With r2SCAN, we obtain for Ni₁₅O₁₆ (R-3m) a computed energy gap of 0.00 eV.
Calculations on Bi(IO₃)₃ (P2₁/c) with HSE06 yield a computed energy gap of 4.25 eV.
Calculations on B₄SbAs₃ (Pmn2₁) with HSE06 yield a computed energy gap of 1.54 eV.
Calculations on Ni₁₅CrSi₈O₃₂ (C2/m) with r²SCAN+U yield a computed energy gap of 0.77 eV.
With HSE06, we obtain for MgHfN₂ (I4₁/amd) a computed energy gap of 1.76 eV.
Calculations on InVO₄ (indium orthovanadate) (P-1) with r²SCAN+rVV10 yield a computed energy gap of 2.27 eV.
With r2SCAN, we obtain for Co₁₅CuB₁₆ (Pm) (spin-unpolarized) a computed energy gap of 0.00 eV.
With HSE06, we obtain for GaAl₂P₃ (Cmc2₁) a computed energy gap of 2.45 eV.
Calculations on NaS₂ (disodium tetrasulfide) (P2/c) with r²SCAN+rVV10 yield a computed energy gap of 1.36 eV.
Calculations on Ti₂₆IrN₂₇ (Fm-3m) (spin-unpolarized) with r2SCAN yield a computed energy gap of 0.00 eV.
With r2SCAN, we obtain for AgAl₂AsS₂ (Cmc2₁) a computed energy gap of 2.04 eV.
Calculations on MgAl₂C₂ (P4₂/nmc) with HSEsol yield a computed energy gap of 2.61 eV.
Calculations on Th7Ni3 (P63mc) with r2SCAN yield a computed energy gap of 0.00 eV. In the lab, Th7Ni3 (P63mc) shows a band gap of 0 eV (D10_2, Fe3Th7 type, a metal, no gap).
With DD-r²SCANH with spin-orbit coupling, we obtain for Zn5S3F4 (P21212) a computed energy gap of 3.79 eV.
With HSE06, we obtain for Sr3IrO6 (R-3) a computed energy gap of 2.14 eV.
With HSE06, we obtain for ordered GeTe₀.₅Se₀.₅ (R3m) a computed energy gap of 0.76 eV.
With r2SCAN, we obtain for PaF₅ (protactinium(V) fluoride) (Cmc2₁) a computed energy gap of 4.70 eV.
With HSE06, we obtain for Ba₂Sc₂O₅ (Ima2) a computed energy gap of 4.21 eV.
With HSE06, we obtain for ordered LiMg₀.₃Zn₀.₇N (Pmn2₁) a computed energy gap of 2.02 eV.
Calculations on ordered InSe₀.₅S₀.₅ (P3m1) with r²SCAN+rVV10 yield a computed energy gap of 0.73 eV.
With HSE06, we obtain for CaHfO₃ (calcium hafnium oxide) (R-3) a computed energy gap of 6.67 eV.
With G0W0 with spin-orbit coupling, we obtain for Sb₂SeS₂ (C2/m) a computed energy gap of 1.70 eV. In experiments on Sb2SeS2 (alloy, Pnma), the band gap is 1.42 eV (film, optical transmission).
With r²SCANh, we obtain for HgIr₂Se₄ (Fd-3m) a computed energy gap of 1.26 eV.
With HSE06, we obtain for AgBi₂TaO₄(TeO₃)₂ (P-1) a computed energy gap of 3.41 eV.
With r2SCAN, we obtain for Ag5CuV2O8 (P1) a computed energy gap of 0.87 eV.
With HSE06, we obtain for Pb₃SnTe₄ (Pmm2) (remark: without spin-orbit coupling) a computed energy gap of 0.68 eV.
With DD-r²SCANH with spin-orbit coupling, we obtain for Li₆Zn₆SbO₄(AsO₄)₅ (P1) a computed energy gap of 6.83 eV.
With r2SCAN, we obtain for Zr₄O₂N₃ (P-3m1) a computed energy gap of 0.00 eV.
Calculations on NbVO5 (Pnma) with r2SCAN yield a computed energy gap of 2.33 eV.
Calculations on CuAmO₂ (R-3m) with r2SCAN yield a computed energy gap of 0.13 eV.
With HSE06, we obtain for ordered Sn₀.₇₅Ge₀.₂₅O₂ (Immm) a computed energy gap of 2.84 eV.
Calculations on Sr3Al3TaSi2O14 (P321) with HSE06 yield a computed energy gap of 6.45 eV.